Calculated properties

1. HfTiMo2Si4 in Pmm2: AM05 average DOS within approximately ±0.2 eV of the Fermi level 0.459 states/eV per atom
2. TaZrCN in R-3m: AM05 average DOS within approximately ±0.2 eV of the Fermi level 0.292 states/eV per atom
3. PtAlIn in P4/nmm, uniaxially strained by +2.25% along [100], zero transverse strain: rev-vdW-DF2 average DOS within approximately ±0.2 eV of the Fermi level 0.400 states/eV per atom, total energy per atom referenced to zero strain 4.862 meV per atom, uniaxial stress σ (positive in tension) 3.351 GPa
4. CuPbS3 in P21/m: vdW-DF-C09 (remark: doubtful: the cell's symmetry or starting geometry may have kept it from a lower structure) average DOS within approximately ±0.2 eV of the Fermi level 0.519 states/eV per atom
5. Ag7Pb3 in C2/m, under 10 GPa: r2SCAN+SOC average DOS within approximately ±0.2 eV of the Fermi level 0.279 states/eV per atom
6. HfCo6Sn in P4/mmm: LDA average DOS within approximately ±0.2 eV of the Fermi level 1.606 states/eV per atom, spin polarization around the Fermi energy -51.33 %, largest atomic spin magnetic moment 1.089 Bohr magnetons
7. In3BP4 in Imm2: v2-sregTM average DOS within approximately ±0.2 eV of the Fermi level 0.057 states/eV per atom
8. Rh3Ni2Cu in P3m1: MGGAC average DOS within approximately ±0.2 eV of the Fermi level 0.904 states/eV per atom, spin polarization around the Fermi energy -18.94 %, largest atomic spin magnetic moment 1.001 Bohr magnetons
9. FeAgO4 in I-4, ε_biax = +0.8% in the (100) plane: r2SCAN+rVV10 average DOS within approximately ±0.2 eV of the Fermi level 0.359 states/eV per atom, spin polarization around the Fermi energy 62.91 %, largest atomic spin magnetic moment 1.101 Bohr magnetons
10. MoCr3Al2C2 in P3m1, ε_biax = -0.5% in the (10-10) plane: vdW-DF-C09 average DOS within approximately ±0.2 eV of the Fermi level 0.738 states/eV per atom
11. V3C in Cmcm: r2SCAN+rVV10 average DOS within approximately ±0.2 eV of the Fermi level 0.486 states/eV per atom
12. V3PbC in Cmcm, under 8 GPa: r2SCAN average DOS within approximately ±0.2 eV of the Fermi level 0.598 states/eV per atom
13. Pd2Co3Pt2Ni in I-4m2: BEEF-vdW (remark: doubtful: the cells may differ in a second way, such as a distortion that only some of them made, so their differences needn't come from the stated change) average DOS within approximately ±0.2 eV of the Fermi level 1.212 states/eV per atom
14. W5Al2C3 in R-3m, ε_biax = -1.5% in the (11-20) plane: PBEsol average DOS within approximately ±0.2 eV of the Fermi level 0.606 states/eV per atom, total energy per atom referenced to zero strain 8.839 meV per atom, average in-plane normal stress (+ tensile, − compressive) -6.908 GPa
15. GdNi4Ga2Al in R-3m: PBEsol average DOS within approximately ±0.2 eV of the Fermi level 0.551 states/eV per atom, spin polarization around the Fermi energy -5.75 %, largest atomic spin magnetic moment 6.997 Bohr magnetons
16. ScCu3O6 in Cmmm, uniaxially strained by -1.5% along [010], zero transverse strain: v2-sregTM average DOS within approximately ±0.2 eV of the Fermi level 0.659 states/eV per atom
17. Y2SnC in P63/mmc, uniaxial strain ∥ [11-20]: -1.2%: r2SCAN average DOS within approximately ±0.2 eV of the Fermi level 0.319 states/eV per atom, total energy per atom referenced to zero strain 1.512 meV per atom, uniaxial stress σ (positive in tension) -1.727 GPa
18. Sr2Cr2O5 in Pmmm, spin-paired calculation: PBEsol (remark: doubtful) average DOS within approximately ±0.2 eV of the Fermi level 0.704 states/eV per atom
19. Mg5Zr4 in I4/mmm, +1% biaxial strain in the (110) plane: TASK average DOS within approximately ±0.2 eV of the Fermi level 0.507 states/eV per atom
20. Fe2AlB2 in Cmmm, ε_biax = +2.4% in the (001) plane: r2SCAN average DOS within approximately ±0.2 eV of the Fermi level 0.204 states/eV per atom, spin polarization around the Fermi energy 17.73 %, largest atomic spin magnetic moment 1.560 Bohr magnetons; vs lab value: unstrained Fe2AlB2 (orthorhombic Fe2AlB2 type, Cmmm): ordered moment = 1.4 μB (for Fe, neutron powder diffraction)
21. La2PdSb2 in P63/mmc, under 1.5 GPa: vdW-DF-cx average DOS within approximately ±0.2 eV of the Fermi level 0.195 states/eV per atom
22. MoB in I41/amd: LDA average DOS within approximately ±0.2 eV of the Fermi level 0.334 states/eV per atom
23. Mn3Pt in Pm-3m: r2SCAN (remark: not the ground state) average DOS within approximately ±0.2 eV of the Fermi level 0.751 states/eV per atom, Fermi-surface average of v_F 3.376 10⁵ m/s, spin polarization around the Fermi energy -61.86 %, largest atomic spin magnetic moment 3.929 Bohr magnetons; vs lab value: ordered moment = 3 μB (for Mn, give or take 0.3, at 77 K, by neutron diffraction, on a powder)
24. RhMgIn3 in Pm-3m: AM05 average DOS within approximately ±0.2 eV of the Fermi level 0.482 states/eV per atom